Computed values

Experiment gives Eu2CN2Cl2 (C2/m) a volume of 20.79 Å³/atom (diffraction). According to DFT-PBEsol, Eu2CN2Cl2 (space group C2/m, No. 12) has an average volume per atom of 19.5 Å^3/atom.
According to mBEEF, H substituting for O (site 1 of 2) in Rh2O3(II)-type Al2O3 (1 of 24 replaced) has a M_tot per cell of 0.999 μB and a maximum site-projected spin moment of 0.098 μB.